| formula | symmetry | system | method | remark | result | experimental value |
|---|---|---|---|---|---|---|
| CaAl₂Te₄ | P4/nbm | biaxially strained by +0.5% in the (001) plane | ωB97X | - | calculated bandgap 6.13 eV | - |
| Ag₂Sc₄BiAsSe₄ | C222 | - | r2SCAN meta-GGA | - | average electron effective mass 1.12 m₀ | - |
| Ag₂InBSe₄ | I4̄ | - | DFT (PBEsol) | doubtful | average high-frequency dielectric constant 10.47; zero-frequency electronic refractive index (directional average) 3.236 | - |
| MgLaAg₂ | R3̄m | - | DFT-LDA | - | near-Fermi-level density of states (DOS, window half-width ≈ 0.2 eV) 0.736 states/eV per atom; average v_F 4.762 10⁵ m/s | - |
| Ni3Sn-type MoRh₃ | - | - | r2SCAN meta-GGA | - | ρ_calc 12.00 g cm⁻³; ⟨d_NN⟩ 2.680 Å; lattice constant a 5.461 Å; c-axis lattice parameter 4.336 Å; Mo–neighbour distance averaged over the 12 closest atoms 2.705 Å | a = 5.456, c = 4.35 Å (diffraction) |
| AuAl₃P₄ | P3m1 | - | DFT (PBEsol) | - | elastic constant C33 153.8 GPa; elastic constant C44 18.81 GPa; polycrystalline Poisson's ratio ν (Hill average) 0.362; speed of sound (longitudinal, polycrystalline) 5.544 km s⁻¹; isotropic aggregate V_S 2.575 km s⁻¹; Debye temperature from elastic wave velocities 315.4 K | - |
| Hf₄TeSe₃ | C2 | - | DFT (PBEsol) | - | ΔH_f -1.08 eV per atom | - |
| manganese aluminum (MnAl) | Pm3̄m | biaxially strained by -1.6% in the (110) plane | r2SCAN meta-GGA | - | net magnetic moment μ 1.60 Bohr magnetons per atom | - |
| rutile germanium(IV) oxide | P4₂/mnm | - | DFT (PBEsol) | - | cell volume per atom 9.4 Å3/atom | volume 9.26 Å³/atom (diffraction) |
| Sn₄GeTe₅ | I4 | - | HISS | - | calculated bandgap 0.83 eV | - |
| HfSeH2 | R3m | -0.75% biaxial strain in the (0001) plane | HSE06 hybrid DFT | - | lattice constant a 3.447 Å; c-axis lattice parameter 13.73 Å; ρ_calc 9.153 g cm⁻³; ⟨d_NN⟩ 2.158 Å; minimum first-shell distance around Se 2.562 Å; longest Se–neighbour distance in the first coordination sphere 3.183 Å | - |
| Ba₂HFBr₂ | P4̄m2 | - | vdW-DF2 | - | average electron effective mass 0.57 m₀ | - |
| CuSiO3 | Pmma | +1% biaxial strain in the (001) plane | r2SCAN+rVV10 | not the ground state | net magnetic moment μ 0.20 Bohr magnetons per atom | - |
| FeGa₂Si | P6₃/mmc | - | PET-OMat-S (machine-learned potential) | - | cell volume per atom 13.9 Å3/atom | - |
| Tl₂In₂Br₅Cl | P1 | - | evGW0@PBEsol | - | calculated bandgap 2.49 eV | - |
| Sr₄As₂O | I4mm | - | DFT (PBEsol) | - | lowest optical phonon frequency at Γ (imaginary shown as negative) 34.71 cm-1 | - |
| TaPd2Al | P4/mmm | +1% biaxial strain in the (001) plane | r2SCAN meta-GGA | - | strain along the (001) plane normal -1.237 % | - |
| LaSeS | Cm | - | DFT (PBEsol) | - | average electron effective mass 0.55 m₀ | - |
| Ca₆ZrS₈ | Fm3̄m | - | r2SCAN meta-GGA | - | average electron effective mass 0.66 m₀ | - |
| ZrSn₃Te₅Se₃ | P1 | - | rVV10 | - | compression modulus 31 GPa | - |
| LiAu2BiCl6 | R-3 | - | r2SCAN meta-GGA | - | ΔH_f -0.88 eV per atom | - |
| BSi2As | I-42d | - | SOGGA | without LO-TO splitting | highest-frequency Γ mode without LO–TO splitting 754 cm-1 | - |
| Hf₃TaCN₃ | Pm3̄m | - | HSE12s | - | calculated bandgap 0.00 eV | - |
| CdHg₃ZnSe₅ | Imm2 | 2 GPa | DFT (PBEsol) | - | cell volume per atom 26.4 Å3/atom | - |
| Be₂Sn₂PAs₃ | C2 | - | DFT-LDA | - | directional harmonic mean hole mass ⟨1/m_h*⟩⁻¹ 0.156 m₀ | - |
| AuPt₂ | C2/m | - | HSE06 hybrid DFT | - | near-Fermi-level density of states (DOS, window half-width ≈ 0.4 eV) 0.808 states/eV per atom | - |
| Ca₄AsP₁₁ | P1 | - | DSH | - | calculated bandgap 1.93 eV | - |
| K2TaBiO6 | Fm-3m | - | r2SCAN meta-GGA | - | lattice constant a 8.157 Å; ρ_calc 6.904 g cm⁻³; ⟨d_NN⟩ 2.175 Å | - |
| LaNiSiN | P4/nmm | - | r2SCAN meta-GGA | - | ρ(300 K) 21.0 μΩ cm | - |
| WMoGeSi₃ | Cm | - | DFT (PBEsol) | - | cell volume per atom 13.7 Å3/atom | - |
| ScMoN3 | Ama2 | +1.5% biaxial strain in the (100) plane | r2SCAN meta-GGA | - | lowest optical phonon frequency at Γ (imaginary shown as negative) 97.99 cm-1 | - |
| CaMn₂P₂ | P2₁/m | - | DFT (PBEsol) | doubtful | net magnetic moment μ 0.13 Bohr magnetons per atom | - |